| compound | space group | case | theory | remark | result | observed |
|---|---|---|---|---|---|---|
| PdTcBr₆ | R3, #146 | - | r2SCAN+rVV10 | - | density 5.17 g/cm³; energy above the convex hull of competing phases -1 meV/atom; E_coh per atom 3.00 eV per atom | - |
| PdICl | P21212 | - | rev-vdW-DF2 | - | density 5.18 g/cm³; energy above the convex hull of competing phases 36 meV/atom | - |
| cubic TiP₂O₇ | Pa3̄, #205 | - | G0W0 with the Bethe-Salpeter equation (from r2SCAN) | - | calculated optical band gap (G0W0-BSE) 4.12 eV; energy of the lowest-lying direct excitonic state at the G₀W₀+BSE level 4.14 eV; calculated exciton binding energy included in the optical gap 1.36 eV | - |
| LiLa2NiO5 | Ima2 | - | r²SCAN | - | mass loss as O₂ in the first decomposition step 1.7 % | - |
| LuNiPb | P6̄2m, #189 | - | r²SCAN | - | B_0 98 GPa | - |
| CaSb₂O₄ | I4/mmm, #139 | compare: mixture | BEEF-vdW against the same mixture | relaxed again to a volume 10% larger than its try's | ΔE vs. competing-phase mixture (BEEF-vdW) 2 meV/atom | - |
| anhydrite-type NaClO₄ | - | - | HSE06 | - | calculated E_g^dir 8.24 eV | - |
| BaCu₂ThSe₄ | C2/m, #12 | gap: HSE06, wavelength: 589, thickness: 500 | r2SCAN+rVV10 with independent particles and HSE06's gap, where absorption reaches 1 per μm | by direct transitions alone, 0.55 eV above the indirect gap | absorption onset (α = 1 μm⁻¹) 2.07 eV | - |
| zinc-blende InSb | F4̄3m, #216 | - | r2SCAN+rVV10 | - | modulus of rigidity (G) 22 GPa; elastic modulus 58 GPa | shear modulus 22.1 GPa (isotropic average of measured elastic constants), Young's modulus 61.9 GPa (zincblende, isotropic polycrystal average) |
| YCuSb₂ | P4/nmm, #129 | nonmagnetic calculation | r²SCAN | - | density 7.19 g/cm³; E_coh per atom 3.98 eV per atom; electronic DOS g(E_F) 0.296 per eV per atom | - |
| NaAuF4 | I4/mcm | - | PBE | - | modulus of rigidity (G) 13.1 GPa; elastic modulus 34 GPa | - |
| Cs₅I₄Br | R3̄m, #166 | - | a learned potential, quasi-harmonic to first order, on a structure that the potential relaxed and DFT didn't | - | orientationally averaged coefficient of linear thermal expansion α at room temperature from a machine-learned interatomic potential 43.9 ×10⁻⁶ K⁻¹; thermodynamic Grüneisen parameter at room temperature computed with a machine-learned interatomic potential 2.09; thermal pressure coefficient at room temperature from a machine-learning potential 1.94 MPa/K; α_a(300 K) from a machine-learned interatomic potential 44.3 ×10⁻⁶ K⁻¹; α_b (300 K, MLIP) 44.3 ×10⁻⁶ K⁻¹; linear thermal expansion coefficient α_c at room temperature calculated with a machine learning interatomic potential 43.1 ×10⁻⁶ K⁻¹ | - |
| AsN | Pca2₁, #29 | - | r2SCAN+rVV10 | - | mean atomic volume 15.8 Å³/atom | - |
| KCuS | P6₃/mmc, #194 | - | r2SCAN+rVV10 | - | frequency of the most intense infrared-active mode 255 cm-1; IR intensity of the strongest mode 311 km/mol per formula unit; total IR intensity per unit volume 7.09 km/mol per Å³; fraction of the total IR intensity in the strongest line 69 %; highest zone-centre vibrational wavenumber excluding the longitudinal-optical (LO) shift 256 cm-1 | - |
| O3-NaVO₂ | - | - | r2SCAN+U+rVV10 | - | ΔH_f -2.35 eV per atom | - |
| Li2RuF6 | P42/mnm | - | r²SCAN | - | density 3.93 g/cm³; energy above the convex hull of competing phases -59 meV/atom; E_coh per atom 4.21 eV per atom | - |